Computed values

crystal, symmetry, case, theory, remark, result, measured
Ho₃OsO₇, No. 20, -, hybrid DFT (HSE06), 4f levels left out, calculated least direct gap 2.38 eV, -
GaVO4, C2/m, -, r2SCAN+U, -, shear modulus 58 GPa; Young's modulus 155 GPa, -
BaInGaS₄, No. 82, -, hybrid DFT (HSE06), -, volume 28 Å³ per atom, -
Ca₅Sm₂Rh, No. 12, -, DFT (r2SCAN), -, ratio of the second-greatest to the greatest of the three principal plasma energies 0.90; share of sunlight that a flat surface absorbs 38 %; transmittance of daylight through a film 10 nm thick 50 %; plasmonic quality −ε1/ε2 at 633 nm 0.80; reflectance at 633 nm 60 %; contrast of the reflectance between polarisations at 633 nm 13 points, -
Rb₂PrInCl₆, No. 14, -, r2SCAN+rVV10, -, "highest vibration at Γ, without the longitudinal shift 256 cm⁻¹; scattering efficiency of the strongest Raman line above 50 cm⁻¹ 100.5 10⁻⁹ per cm and steradian; share of the strongest Raman line in the spectrum's area 22 %; scattering efficiency of all the Raman lines above 50 cm⁻¹, longitudinal ones aside 460.4 10⁻⁹ per cm and steradian", -
CuAu-ordered Ga₂AsP, -, -, DFT (r2SCAN), -, lattice thermal conductivity in its best direction at 300 K by the Boltzmann equation in r2SCAN 47.47 W/(m K), -
MgAl₂HfN₄, No. 7, -, DFT (r2SCAN), -, static dielectric constant 9, -
CuSi₂BAs₄ (101), No. 82, -, DFT (r2SCAN), may be polar, surface energy 0.9 J/m², -
Li₂Te (11-22), No. 194, -, r2SCAN+D4, -, ionization energy 5.1 eV, -
Ti₃InN, No. 221, -, r2SCAN+rVV10, -, magnetic moment 0.0 μB per atom, -
LiBiS₂, No. 141, -, DFT (r2SCAN), -, shear modulus 36 GPa; Young's modulus 87 GPa, -
rhombohedral BaTiO₃ (21-31), -, -, DFT (r2SCAN), -, surface energy 1.2 J/m², -
K₆NaMg₇H₈F₁₃, No. 99, -, DFT (r2SCAN), -, magnetic moment 0.0 μB per atom, -
Si₈BC₈P, No. 156, -, r2SCAN+rVV10, -, bulk modulus 220 GPa, -
MgAl, No. 221, -, DFT (r2SCAN), -, volume 19 Å³ per atom, -
Sc2Au3Sb3, Imm2, -, DFT (r2SCAN), -, formation energy -0.7 eV per atom, -
WMoS₄, No. 187, carriers: holes, "PBEsol, with HSE06's band energies", -, "acoustic phonons' share of the holes' resistance, to the nearest 5% 70 %; holes' density-of-states mass on HSE06's bands 0.59 mₑ", -
RbAgCdTe₂, No. 62, temperature: 300, "Boltzmann equation in PET-MAD, on a structure that the potential relaxed and DFT didn't", -, "mean lattice thermal conductivity at 300 K by the Boltzmann equation in a learned potential 0.43 W/(m K); lattice thermal conductivity in its best direction at 300 K by the Boltzmann equation in a learned potential 0.50 W/(m K); lattice thermal conductivity in its worst direction at 300 K by the Boltzmann equation in a learned potential 0.38 W/(m K); ratio of the best direction's lattice thermal conductivity to the worst's at 300 K by the Boltzmann equation in a learned potential 1.30; mean lattice thermal conductivity with one isotope of each element at 300 K by the Boltzmann equation in a learned potential 0.43 W/(m K); mean width of the phonons, as a share of their frequency, at 300 K by the Boltzmann equation in a learned potential 6.75 %", -
BaMg₂Sb₂, No. 164, -, DFT (r2SCAN), -, electronic permittivity by r2SCAN 8.76, -
TeO₂, No. 92, -, hybrid DFT (HSE06), -, volume 18 Å³ per atom, TeO2 (P212121): volume 15.23 Å³/atom (diffraction)
NaLiTe, No. 129, -, HSE06+D3, -, calculated least direct gap 3.40 eV; density 3.50 g/cm³; energy above competing phases 80 meV/atom, -
TaTc, Pm-3m, -, DFT (r2SCAN), -, width of the hyperbolic range of photon energy 0.00 eV; chroma C* 6; lightness L* 83; redness a* -3; yellowness b* 4; least plasma energy over polarisations 5.40 eV, -
KSc₂Te₃, No. 164, spin-orbit: if heavy, "the bands' velocities (r2SCAN, with PBEsol's spin-orbit correction)", -, "plasma energy in r2SCAN, with any correction for spin-orbit coupling 2.47 eV", -
Y2MoRu3, P63/mmc, -, "a learned potential, on a structure that the potential relaxed and DFT didn't", -, "volume by a learned potential, on a structure that it relaxed and DFT didn't 17.95 Å³ per atom; formation energy by a learned potential, on a structure that it relaxed and DFT didn't -0.258 eV per atom; energy above rivals by a learned potential, on a structure that it relaxed and DFT didn't -2 meV per atom", -